Calculated properties

| Compound | Symmetry | Case | measured | Theory | Result |
|---|---|---|---|---|---|
| LaCrGe3 | P63/mmc | -1% biaxial strain in the (0001) plane | unstrained LaCrGe3 (hexagonal perovskite, P63/mmc): ordered moment 1.4 μB (for Cr, 5 K, neutron powder diffraction) | r2SCAN+rVV10 | DOS near E_F (about ±0.2 eV) 0.380 states/eV per atom; spin polarisation near the Fermi level 40.31 %; maximum local spin moment 2.441 Bohr magnetons |
| Ga₃Li | #221 | - | - | LDA (VWN) | DOS near E_F (about ±0.2 eV) 0.351 states/eV per atom |
| PtRu₉ | #187 | at p = 1.5 GPa | - | PBEsol | DOS near E_F (about ±0.2 eV) 0.846 states/eV per atom |
| antiperovskite SnSc₃C | - | lattice parameters set to Sc₃AlC values | - | r²SCAN | DOS near E_F (about ±0.2 eV) 0.472 states/eV per atom; isotropic shear modulus μ (Hill approximation) 90.33 GPa; polycrystalline Young's modulus (Hill) 214.0 GPa; second-order elastic constant C11 245.4 GPa; second-order elastic constant C12 46.88 GPa; second-order elastic constant C44 84.81 GPa |
| W₃Ta | #10 | - | - | r2SCAN+rVV10 | DOS near E_F (about ±0.2 eV) 0.317 states/eV per atom; ⟨v_F⟩ 7.942 10⁵ m/s |
| CaAu2Si2 | I4/mmm | on the lattice of LaAu2Si2 | - | MS2 | DOS near E_F (about ±0.2 eV) 0.274 states/eV per atom |
| rock-salt zirconium(III) nitride | - | (001) biaxial strain, ε_∥ = +1.5%, ε_⊥ = 0 | - | PBE | DOS near E_F (about ±0.2 eV) 0.349 states/eV per atom; ⟨v_F⟩ 9.756 10⁵ m/s; strain energy 9.942 meV atom⁻¹; half-trace of the in-plane stress tensor (compression negative) 8.592 GPa |
| Co₄GeTi | #187 | - | - | PBE | DOS near E_F (about ±0.2 eV) 1.050 states/eV per atom; spin polarisation near the Fermi level -16.06 %; maximum local spin moment 0.444 Bohr magnetons |
| Si₅C₃Ge₂ | #119 | (001) biaxial strain, ε_∥ = +1.6%, ε_⊥ = 0 | - | SCAN | DOS near E_F (about ±0.2 eV) 0.190 states/eV per atom |
| IrScSi₃ | #107 | lattice parameters set to LaIrSi₃ values | - | LDA | DOS near E_F (about ±0.2 eV) 0.318 states/eV per atom |
| MoCrCN | #187 | at p = 8 GPa | - | PBE | DOS near E_F (about ±0.2 eV) 0.360 states/eV per atom |
| Hf4ZnSn | C2/m | +3% biaxial strain in the (001) plane, other dimensions held | - | revPBE | DOS near E_F (about ±0.2 eV) 0.474 states/eV per atom; strain energy 27.29 meV atom⁻¹; half-trace of the in-plane stress tensor (compression negative) 6.356 GPa |